First-principles data

DFT-PBEsol run on hexagonal delafossite CuO₂Sc, uniaxially strained by -2% along [1-100] finished: calculated bandgap = 2.2 eV; vs lab value: unstrained CuO2Sc (3-layer polytype, R-3m): optical gap 3.88 eV (powder, UV-vis absorption spectra)
PBEsol+D3(BJ) run on AlMg₂NaTe₄ (space group I-42m), at the lattice parameters of Mg₂AgAlTe₄ finished: calculated bandgap = 2.6 eV
HISS run on ordered YHf₀.₇₅Zr₀.₂₅Pb (space group C2/m), at the lattice parameters of Y₄Hf₃ZrSb₄ finished: calculated bandgap = 0.0 eV
vdW-DF-C09 run on ordered ZnSe₀.₅S₀.₅ (space group P-4m2), SL with (m, n) = (4, 4) finished: calculated bandgap = 1.6 eV
TM run on löllingite (As₂Fe), external pressure of 4 GPa finished: calculated bandgap = 0.4 eV; vs lab value: As2Fe (Pnnm) at ambient pressure: band gap 0.22 eV (298 K)
DFT-r2SCAN run on Ce₂Co₃FeP₄ (space group C222) (remark: doubtful) finished: calculated bandgap = 0.0 eV
DFT-HSE06 run on Nb₃NiPd₂Ti₆ (space group Cmmm) finished: calculated bandgap = 0.0 eV
DFT-HSE06 run on defect chalcopyrite CdIn2Te4 (space group I-4), at 4 GPa finished: calculated bandgap = 1.7 eV; vs lab value: CdIn2Te4 (I-4) at ambient pressure: band gap 1.15 eV (indirect)
DFT-HSE06 run on K2RuO2Cl4 (space group I4/mmm) finished: calculated bandgap = 3.2 eV
DFT-HSE06 run on MgN₂Sn (space group I-42d) finished: calculated bandgap = 2.2 eV; vs lab value: MgN2Sn (alloy, Fm-3m): band gap 2.3 eV
rMS-RPBEl run on Al₆RuTi (space group P4/mmm) finished: calculated bandgap = 0.0 eV
DFT-HSE06 run on BaCuP (space group P-6m2) finished: calculated bandgap = 0.6 eV